{"formula": "In3GaP4", "sg": "P-43m", "case": "-1% uniaxial strain along [110]", "xc": "PBE", "volume [Å³/atom]": 24.8}
{"formula": "Nb4AsP3", "sg": "C2", "case": "(001) plane strained biaxially by +0.8%", "xc": "BLYP", "volume [Å³/atom]": 17.6}
{"formula": "In2GaN2As", "sg": "P3m1", "case": "ε_[0001] = -2%, uniaxial", "xc": "PBE", "volume [Å³/atom]": 18.2}
{"formula": "Au10SnBi", "sg": "C2", "xc": "PBE", "volume [Å³/atom]": 19.4}
{"formula": "Ba2TiSnO6", "sg": "P4mm", "case": "(001) plane strained biaxially by -2%", "xc": "rigid-ion Morse (force field)", "remark": "doubtful", "volume [Å³/atom]": 13.1}
{"formula": "simple cubic germanium", "sg": "Pm-3m", "xc": "GFN1-xTB (tight binding)", "volume [Å³/atom]": 19.9, "observed": "Ge (Fd-3m): volume = 22.64 Å³/atom (298 K, diffraction)"}
{"formula": "MgZn4O5", "sg": "I-4m2", "xc": "PBE", "volume [Å³/atom]": 12.3}
{"formula": "AgCu2Sn", "sg": "Pm", "xc": "PBE+D3(BJ)", "volume [Å³/atom]": 15.8}
{"formula": "calcite-type nickel carbonate", "case": "collinear AFM, moments changing sign from one (10-10) plane to the next", "xc": "PBE", "volume [Å³/atom]": 9.2, "observed": "NiCO3 (R-3c): volume = 8.98 Å³/atom (diffraction)"}
{"formula": "Nb6AsP5", "sg": "Cm", "xc": "PBE", "volume [Å³/atom]": 16.3}
{"formula": "wurtzite cadmium selenide", "sg": "P63mc", "xc": "PBEsol+D3(BJ)", "volume [Å³/atom]": 27.1, "observed": "volume = 28.05 Å³/atom (diffraction)"}
{"formula": "PbSn", "sg": "F222", "case": "-1% biaxial strain in the (100) plane", "xc": "PBEsol", "volume [Å³/atom]": 28.8}
{"formula": "Janus SnSSe", "case": "(0001) plane strained biaxially by -0.5%", "xc": "PBE+D3(BJ)", "volume [Å³/atom]": 23.9}
{"formula": "WMoN2", "sg": "Pnnm", "xc": "LDA", "remark": "doubtful: the cells may differ in a second way, such as a distortion that only some of them made, so their differences needn't come from the stated change", "volume [Å³/atom]": 9.8}
{"formula": "orthorhombic lanthanum tantalate", "case": "(001) plane strained biaxially by +1.2%", "xc": "WC", "volume [Å³/atom]": 13.6, "observed": "unstrained LaTaO4 (Cmc21): volume = 13.70 Å³/atom (diffraction)"}
{"formula": "rock salt lanthanum monosulfide", "xc": "PET-OMat-S (machine-learned potential)", "volume [Å³/atom]": 25.4, "observed": "volume = 25.08 Å³/atom (diffraction)"}